cubic perovskite ZrPbO3
functional: DFT (PBEsol)
Poisson's ratio (Hill average): 0.292
longitudinal speed of sound in a polycrystal: 5.921 km/s
transverse speed of sound in a polycrystal: 3.207 km/s
elastic Debye temperature: 440.0 K

Ag
functional: DFT (r2SCAN)
Poisson's ratio (Hill average): 0.368
longitudinal speed of sound in a polycrystal: 3.753 km/s
transverse speed of sound in a polycrystal: 1.715 km/s
elastic Debye temperature: 222.5 K
expt.: Poisson's ratio = 0.38 (298 K), longitudinal speed of sound = 3.6 km/s (isotropic), transverse speed of sound = 1.69 km/s (fcc), Debye temperature = 216 K (single crystal, from elastic constants, from literature single-crystal elastic constants)

Si
functional: r2SCAN+rVV10
Poisson's ratio (Hill average): 0.219
Vickers hardness (empirical estimate): 10.33 GPa
longitudinal speed of sound in a polycrystal: 9.041 km/s
transverse speed of sound in a polycrystal: 5.421 km/s
elastic Debye temperature: 657.5 K
expt.: Poisson's ratio = 0.223 (isotropic average of measured elastic constants), microindentation hardness = 11.27 GPa, longitudinal speed of sound = 9101 m/s, transverse speed of sound = 5.4 km/s, Debye temperature = 645 K (cubic, single crystal)

cubic perovskite SrTaO3 [Pm-3m]
functional: optB88-vdW
Poisson's ratio (Hill average): 0.296
longitudinal speed of sound in a polycrystal: 6.253 km/s
transverse speed of sound in a polycrystal: 3.367 km/s
elastic Debye temperature: 472.5 K

fluorite-type SnO2 [Fm-3m]
functional: DFT (PBE)
Poisson's ratio (Hill average): 0.367
expt.: SnO2 (P42/mnm): Poisson's ratio = 0.29 (single crystal, Voigt-Reuss-Hill average of ultrasonic elastic constants)

cubic Mg3PCl3 [Pm-3m]
functional: DFT (PBEsol)
Poisson's ratio (Hill average): 0.229
longitudinal speed of sound in a polycrystal: 6.538 km/s
transverse speed of sound in a polycrystal: 3.877 km/s
elastic Debye temperature: 471.4 K

cubic HfNF [F-43m]
functional: vdW-DF-C09
Poisson's ratio (Hill average): 0.383
longitudinal speed of sound in a polycrystal: 5.161 km/s
transverse speed of sound in a polycrystal: 2.251 km/s
elastic Debye temperature: 337.5 K

zinc-blende BAs
functional: PBE+D3
Poisson's ratio (Hill average): 0.141
Vickers hardness (empirical estimate): 19.23 GPa
longitudinal speed of sound in a polycrystal: 7.666 km/s
transverse speed of sound in a polycrystal: 4.957 km/s
elastic Debye temperature: 676.2 K
expt.: Poisson's ratio = 0.22 (cubic), microindentation hardness = 19 GPa (sphalerite, approximate value), Debye temperature = 800 K (zincblende)

cubic lead telluride PbTe [Fm-3m], under 4 GPa pressure
functional: DFT (r2SCAN)
Poisson's ratio (Hill average): 0.276
longitudinal speed of sound in a polycrystal: 3.422 km/s
transverse speed of sound in a polycrystal: 1.904 km/s
elastic Debye temperature: 198.4 K
expt.: PbTe (Fm-3m) at ambient pressure: Poisson's ratio = 0.26; PbTe (rock-salt, Fm-3m) at ambient pressure: longitudinal speed of sound = 2910 m/s (ultrasonic), transverse speed of sound = 1610 m/s (ultrasonic); PbTe (rocksalt, Fm-3m) at ambient pressure: Debye temperature = 168 K (single crystal, calorimetric, thermal relaxation calorimetry)

gallium phosphide GaP
functional: DFT (r2SCAN)
Poisson's ratio (Hill average): 0.243
Vickers hardness (empirical estimate): 8.458 GPa
longitudinal speed of sound in a polycrystal: 6.371 km/s
transverse speed of sound in a polycrystal: 3.711 km/s
elastic Debye temperature: 447.4 K
expt.: Poisson's ratio = 0.31 (single crystal), Knoop hardness = 9.45 GPa (25 g load, varies by ±1550 MPa with indenter orientation), longitudinal speed of sound = 6.32 km/s (298 K), transverse speed of sound = 3.75 km/s, Debye temperature = 445 K (zincblende)

cubic TiSiO4 [F-43m]
functional: DFT (LDA)
Poisson's ratio (Hill average): 0.402
longitudinal speed of sound in a polycrystal: 9.049 km/s
transverse speed of sound in a polycrystal: 3.663 km/s
elastic Debye temperature: 452.6 K

Mg3ZnO4 [Pm-3m]
functional: DFT (PBEsol)
Poisson's ratio (Hill average): 0.228
longitudinal speed of sound in a polycrystal: 8.391 km/s
transverse speed of sound in a polycrystal: 4.981 km/s
elastic Debye temperature: 776.5 K